DFT results

With PBEsol, we obtain for delta-AuSn (under 2 GPa) a ΔV/V0 of -2.078 %.
Experimentally, unstrained InP (zinc blende, F-43m) has a highest zone-centre phonon of 302 cm⁻¹ (confocal micro-Raman). With Vashishta (force field), we obtain for zinc-blende InP (space group F-43m) (-2% uniaxial strain along [111]) (remark: without LO-TO splitting) a highest-frequency Γ mode without LO–TO splitting of 329 cm⁻¹.
Calculations on delafossite CuLaO2 with r2SCAN (remark: doubtful) yield a directionally averaged hole effective mass (harmonic mean) of 2.032 mₑ.
Calculations on HfZrCN (space group P3m1) with PBEsol yield an elastic Debye temperature θD of 561.5 K.
With PBEsol, we obtain for tetragonal ordered In0.5Al0.5P (space group P-4m2, tetragonal) an elastic Debye temperature θD of 374.3 K.
With SevenNet-l3i5 (machine-learned potential), we obtain for hexagonal TiTaCo6 (space group P-6m2, hexagonal) an elastic stiffness constant C44 of 53.40 GPa, a polycrystalline Poisson's ratio ν (Hill average) of 0.381, a polycrystalline P-wave velocity of 5.364 km s⁻¹, a vt (polycrystal) of 2.354 km s⁻¹ and an elastic Debye temperature θD of 346.8 K.
Measurements on unstrained CuAlO2 (CsCl2I type, R-3m) find a = 2.87, c = 16.98 Å. Measurements on unstrained CuAlO2 (rhombohedral, R-3m) find a density of 5.104 g/cm³ (X-ray). With PBEsol, we obtain for delafossite CuAlO2 (space group R-3m) (-3% biaxial strain in the (0001) plane) a unit-cell edge length a of 2.765 Å, a unit cell dimension c of 17.09 Å, a density of 5.394 g/cm³, a nearest-neighbor distance averaged over all atoms of 1.864 Å, a minimum first-shell distance around Al of 1.878 Å and a distance from aluminum to the furthest atom in its first coordination sphere of 1.878 Å.
Calculations on rock salt LuS (space group Fm-3m, cubic) with PBEsol yield an electronic DOS in a window of about ±0.2 eV centered on the Fermi energy of 0.404 states/eV per atom, an average band velocity magnitude at EF of 9.639 10⁵ m/s, a G_Hill of 50.56 GPa, a Hill-averaged Young's modulus of 132.0 GPa, an elastic stiffness constant C11 of 292.7 GPa and an elastic stiffness constant C12 of 23.39 GPa.
With PBEsol, we obtain for antifluorite Li2Se a directionally averaged lattice thermal conductivity κL at room temperature of 11.10 W m-1 K-1 and an orientation-averaged phonon thermal conductivity at room temperature for isotopically pure material of 12.13 W m-1 K-1.
With PBEsol, we obtain for ZrAgCuAl (space group P4mm) an electronic DOS in a window of about ±0.2 eV centered on the Fermi energy of 0.628 states/eV per atom, an average band velocity magnitude at EF of 4.414 10⁵ m/s, a G_Hill of 42.31 GPa, a Hill-averaged Young's modulus of 114.0 GPa, an elastic stiffness constant C11 of 144.8 GPa and an elastic stiffness constant C12 of 109.7 GPa.
In experiments on Na (Im-3m), the plasma energy is 5.7 eV (Drude fit to optical data). With PBEsol, we obtain for cubic Na (space group Fm-3m, cubic) an electronic DOS in a window of about ±0.2 eV centered on the Fermi energy of 0.461 states/eV per atom, an average band velocity magnitude at EF of 10.61 10⁵ m/s, an unscreened plasma energy averaged over polarisation directions of 6.032 eV, a bulk resistivity × MFP, directional mean of 13.96 10⁻¹⁶ Ω m² and a structural energy difference ΔE relative to the bcc phase of -4.92 meV/atom.
With SevenNet-0 (machine-learned potential), we obtain for TaTiMo (space group I4mm) a V/N of 16.7 A^3/atom.
Calculations on cubic Zr3Al (space group Pm-3m, cubic) (under 6 GPa) with PBEsol yield a λ of 0.400 and a conduction-electron mean free path at room temperature of 5.174 nm.
With r2SCAN, we obtain for rhombohedral InBP2 (space group R-3m, rhombohedral) a minimum optical phonon frequency ω_min at the Γ point (imaginary modes negative) of -45.99 cm⁻¹.
Calculations on tetragonal In2AlPAs2 (space group I-4m2, tetragonal) (in the unit cell of In2GaPAs2) with PBEsol yield a nearest-neighbor distance averaged over all atoms of 2.511 Å and an average Al-site bond length (4 nearest neighbors) of 2.476 Å.
With r2SCAN, we obtain for tetragonal ScAl2N3 (space group I-4m2, tetragonal) an incompressibility of 187 GPa.
With GFN1-xTB (tight binding), we obtain for Nb (uniaxially strained by -2% along [110]) an energy difference ΔE with respect to the unstrained lattice of 1.985 meV/atom and a longitudinal stress in uniaxial tension (+) or compression (−) of -2.096 GPa.
Experimentally, NaCl (Fm-3m) at ambient pressure has a volume of 22.43 Å³/atom (298 K, diffraction). Calculations on NaCl (under 2 GPa) with PBE yield a V/N of 21.4 A^3/atom.
Measurements on unstrained CdTe (F-43m) find a volume of 34.01 Å³/atom (diffraction). With PBE, we obtain for CdTe (-1.2% biaxial strain parallel to (001)) a V/N of 36.2 A^3/atom.
In the lab, unstrained Mg2Sn (antifluorite, Fm-3m) shows a highest zone-centre phonon of 221 cm⁻¹ (ceramic, 300 K, Raman spectroscopy). With PBEsol, we obtain for cubic Mg2Sn (biaxially strained by +2% in the (001) plane, cell otherwise fixed) (remark: without LO-TO splitting) a highest-frequency Γ mode without LO–TO splitting of 212 cm⁻¹.
Calculations on trigonal ordered Mg0.5Cd0.5Se (space group P3m1, trigonal) with PBE yield a calculated E_gap of 1.31 eV.
Calculations on tetragonal ordered Ge0.25Si0.75 (space group P-4m2, tetragonal) with HSE06 yield a calculated E_gap of 1.07 eV.
With PBEsol, we obtain for L12 ScGa3 (space group Pm-3m) (on the lattice of ScAl3) (remark: doubtful) an average band velocity magnitude at EF of 6.245 10⁵ m/s.
Calculations on cubic PtCu2Al (space group Fm-3m, cubic) with EAM (force field) (remark: doubtful: the cell is unstable against strain in DFT) yield an incompressibility of 136 GPa.
Experimentally, ZnSe (F-43m) has a formation enthalpy of -163 kJ/mol, or -0.8447 eV/atom (298 K). Calculations on hexagonal ZnSe with r2SCAN+D3(BJ) yield a heat of formation of -0.83 eV per atom.
With r2SCAN, we obtain for AlB2-type ZrB2 an electronic DOS in a window of about ±0.4 eV centered on the Fermi energy of 0.095 states/eV per atom.
With r2SCAN, we obtain for TiTaW2 (space group P4/mmm) an elastic stiffness constant C13 of 189.9 GPa, an elastic stiffness constant C33 of 312.0 GPa, an elastic stiffness constant C44 of 66.80 GPa, an unscreened plasma energy averaged over polarisation directions of 7.944 eV, a ħω_p,ab of 7.868 eV and an unscreened plasma frequency along c of 8.095 eV.
With vdW-DF-C09, we obtain for alpha-Pt2Si (+2.25% uniaxial deformation along [100], cell otherwise fixed) an electronic DOS in a window of about ±0.2 eV centered on the Fermi energy of 0.264 states/eV per atom, an average band velocity magnitude at EF of 10.14 10⁵ m/s, an energy difference ΔE with respect to the unstrained lattice of 7.464 meV/atom and a longitudinal stress in uniaxial tension (+) or compression (−) of 6.522 GPa.
Calculations on chalcopyrite-type LiPN2 (under 15 GPa) with r2SCAN yield a directionally averaged hole effective mass (harmonic mean) of 1.230 mₑ.
With PBEsol, we obtain for cubic BSb (space group F-43m, cubic) (remark: without LO-TO splitting) a highest-frequency Γ mode without LO–TO splitting of 599 cm⁻¹.
Calculations on Al2PAs (space group P-4m2) (+1% biaxial strain in the (001) plane) with PBEsol on HSE06 bands + spin-orbit coupling (remark: doubtful) yield a μh (strain-plane average, 300 K) of 146.5 cm²/Vs and a hole mobility perpendicular to the strained plane at room temperature of 166.1 cm²/Vs.
With SCAN, we obtain for tetragonal NbRu2Al (space group P4/mmm, tetragonal) an electronic DOS in a window of about ±0.2 eV centered on the Fermi energy of 0.287 states/eV per atom and an average band velocity magnitude at EF of 4.591 10⁵ m/s.